Simulation summary

Formula	Space group	System	Theory	Remark	Result	measured
Cu2HgSnTeSe3	Cm	-	MACE-MPA-0 (machine-learned potential)	-	isotropic shear modulus μ (Hill approximation) 15.87 GPa; polycrystalline Young's modulus (Hill) 42.66 GPa; Γ-point frequency of the computational cell's topmost phonon branch 193.8 1/cm; enthalpy of mixing ΔH_mix from the I-42m end members Cu2HgSnTe4 and Cu2HgSnSe4 5.953 meV/atom; ν_VRH 0.344; polycrystalline longitudinal elastic wave velocity vl 3.271 km s⁻¹	-
Fe2MnSi3	#65	-	DFT (PBEsol)	-	volume 12.9 Å3/atom	-
Sr3Fe2O5	Immm	-	r2SCAN meta-GGA	-	lowest zone-centre optic mode frequency (negative when imaginary) 87.25 1/cm	-
Ti2Ru	P4/mmm	-	DFT (PBEsol)	-	room-temperature resistivity 40.6 micro-ohm cm	-
PbO2	C2/m	at 3 GPa	r2SCAN meta-GGA	-	lowest zone-centre optic mode frequency (negative when imaginary) 75.99 1/cm	-
InGa4Sb2P3	Cm	-	PET-MAD-S 1.6+D3(BJ) (machine-learned potential)	-	isotropic shear modulus μ (Hill approximation) 37.72 GPa; polycrystalline Young's modulus (Hill) 94.62 GPa; Γ-point frequency of the computational cell's topmost phonon branch 362.7 1/cm; enthalpy of mixing ΔH_mix from the Imm2 end members InGa4Sb5 and InGa4P5 48.21 meV/atom; ν_VRH 0.254; hardness (Vickers, empirical estimate) 5.696 GPa	-
Ga2Rh3Sr	#191	-	rev-vdW-DF2	-	isotropic shear modulus μ (Hill approximation) 64.05 GPa; polycrystalline Young's modulus (Hill) 165.0 GPa; C11 197.2 GPa; C12 66.01 GPa; C13 107.2 GPa; C33 227.7 GPa	-
TaN	P-62m	-	r2SCAN meta-GGA	-	lattice parameter a 5.201 angstrom; c 2.909 angstrom; ρ_calc 14.25 g/cm³; mean nearest-neighbor separation 2.082 angstrom; d_min(Ta–first shell) 2.040 angstrom; d_max from Ta to its first coordination shell 2.164 angstrom	a = 5.191, c = 2.906 Å (ε, hexagonal), density 14.3 g/cm³ (ε, hexagonal)
MnAl2Si	P63/mmc	-	DFT (PBEsol)	-	volume 13.5 Å3/atom	-
Rh4Ti	#139	-	MS-B86bl	-	enthalpy of formation -0.28 eV atom⁻¹	-
PtBaSb2	#10	-	optB88-vdW	-	enthalpy of formation -0.83 eV atom⁻¹	-
Ga2InP3	#156	(0001) in-plane biaxial strain of -1.6%	DFT-LDA	-	volume 21.0 Å3/atom	-
BiLaCs2Se4	#10	-	r2SCAN meta-GGA	-	lowest zone-centre optic mode frequency (negative when imaginary) 18.15 1/cm; average high-frequency dielectric constant 6.121; polarization-averaged long-wavelength refractive index 2.474	-
Ti3Ta5C4	#8	-	r2SCAN+SOC	doubtful: the cell and its end members may not have kept one structure	enthalpy of mixing ΔH_mix from the P-3m1 end members Ti2C and Ta2C 5.762 meV/atom	-
HgMg3O4	#156	-	rMS-RPBEl	doubtful	orientationally averaged effective hole mass (harmonic average) 0.891 mₑ	-
Ti3N	R-3c	-	WC	-	theoretical band-gap energy 0.00 eV	-
CdMg4S5	#160	-	PET-MAD-S 1.6 (machine-learned potential)	-	isotropic shear modulus μ (Hill approximation) 19.77 GPa; polycrystalline Young's modulus (Hill) 53.29 GPa; C11 91.22 GPa; C12 44.83 GPa; C13 38.47 GPa; C33 99.18 GPa	-
In2ScYN4	#166	-	DFT (PBEsol)	doubtful	electron effective mass 0.60 mₑ	-
PtPdCa2H8	#12	-	r2SCAN meta-GGA	-	theoretical band-gap energy 1.42 eV	-
Al3CuTi2	#166	(11-20) in-plane biaxial strain of +1.5%	DFT (PBEsol)	-	density of states N(E) averaged over approximately EF ± 0.2 eV 0.942 states/eV per atom; spin polarization near the Fermi level -6.44 %; largest atomic spin magnetic moment 0.181 μ_B; E_strained − E_unstrained 6.028 meV/atom; avg. in-plane stress (+ = tension) 4.237 GPa	-
Pt3Ge2	#164	-	PET-MAD-S 1.6 (machine-learned potential)	-	enthalpy of formation -0.34 eV atom⁻¹	-
LaLuNb2O8	Cm	+1% biaxial strain in the (001) plane	HSE06 hybrid DFT	-	theoretical lowest direct bandgap 4.519 eV	-
wurtzite magnesium selenide	#186	+1.5% equibiaxial strain in (11-20), other strain components zero	PBEsol+SOC	-	theoretical lowest direct bandgap 2.288 eV	unstrained MgSe (zincblende, F-43m): band gap 4.0 eV
AuCd5Pd2	#65	-	r2SCAN meta-GGA	-	theoretical band-gap energy 0.00 eV	-
CuAsS	#164	constrained to the CuAsSe lattice	r2SCAN meta-GGA	-	mean nearest-neighbor separation 2.341 angstrom; mean S-site bond distance (CN = 4) 2.313 angstrom	-
SiC (silicon carbide)	#44	(100) in-plane biaxial strain of +0.8%	PET-OMat-S (machine-learned potential)	-	mean κ_lat (T = 300 K) 207.6 W/(m·K); average lattice thermal conductivity of the isotopically pure crystal at 300 K 224.5 W/(m·K)	unstrained SiC (4H, P63mc): thermal conductivity 4.9 W/(cm K) (298 K, high purity)
SiGe	P-6m2	-	r2SCAN meta-GGA	without LO-TO splitting	highest-frequency Γ mode without LO–TO splitting 489 1/cm	Si0.5Ge0.5 (diamond-type random alloy, Fd-3m): highest zone-centre phonon 490 cm⁻¹ (film, 300 K, Raman scattering)
GaAgMg2Te4	#121	uniaxially strained by +4.5% along [001]	DFT (PBEsol)	-	theoretical band-gap energy 1.12 eV	-
antiperovskite PbSr3O	-	(110) in-plane biaxial strain of +1%	DFT (PBEsol)	without LO-TO splitting	highest-frequency Γ mode without LO–TO splitting 237 1/cm	-
Ta5Cu	Cmmm	-	DFT (PBEsol)	without LO-TO splitting	highest-frequency Γ mode without LO–TO splitting 185 1/cm	-
rhombohedral sodium azide	-	starting from the R-3m structure	DFT (PBEsol)	-	enthalpy of formation -0.18 eV atom⁻¹	formation enthalpy 21.7 kJ/mol (298.15 K)
Ru5Pt	P-62m	-	HSE06 hybrid DFT	-	C33 728.8 GPa; C44 152.7 GPa; ν_VRH 0.267; polycrystalline longitudinal elastic wave velocity vl 6.534 km s⁻¹; polycrystalline shear wave velocity 3.683 km s⁻¹; Debye temperature derived from elastic moduli 512.6 K	-